CdZnS2 (P-4m2), Bi on S's site; the study of a defect (r2SCAN, against HSE06's band edges); defect formation energy at mid-gap under the most favorable growth conditions 1.93 eV
molybdenum borocarbide (#63), neutral C vacancy (V_{C}), carbon chemical potential at its upper limit; DFT-r2SCAN; formation energy 0.0 eV
BaZn2O3 (#71), (011) facet; r2SCAN+rVV10; surface energy σ 1.0 J/m^2
NdSc3Zr4O14 (#166); DFT-r2SCAN; compression modulus 177 GPa
ordered Sc3.5In1.5N (#139), (001) facet; DFT-r2SCAN; workfunction 3.6 eV
Bi2Ga4O9 (Pbam), (010) surface; DD-RSH-CAM, as a correction to r2SCAN+rVV10 (remark: about 0.8 eV less on a face of like energy; the crystal distorts in a learned potential); depth of the valence band maximum below the vacuum level from DD-RSH-CAM 7.36 eV; DD-RSH-CAM electron affinity 2.21 eV
CsC2N5 (#15), Be at an interstitial site (Be_{i}); DFT-r2SCAN; relaxation volume of one Be interstitial 99.8 Å^3; change in total cell magnetisation on addition of one beryllium atom 2 μB
ordered Mg0.25Cd0.5Zn0.25Se (#82), Na-on-Zn substitution (Na_{Zn}); r2SCAN+rVV10, against HSE06's band edges; acceptor transition level relative to the valence band maximum 0.58 eV; energy separation between the deepest defect level and the nearest band edge 0.58 eV
h-BN (P63/mmc), Co on B's site; the study of a defect (r2SCAN+rVV10, against HSE06's band edges); defect formation energy at mid-gap under the most favorable growth conditions 4.78 eV
N2SeS2O2 (C2/c), (11-1) surface; r2SCAN+rVV10; surface energy σ 0.2 J/m^2
α-BiBr (C2/m); DFT-HSE06; computed Eg 1.0 eV; vs experiment: band gap 0.22 eV (infrared absorption at room temperature)
HfCoGe2 (#129); DFT-r2SCAN; enthalpy of formation -0.4 eV/atom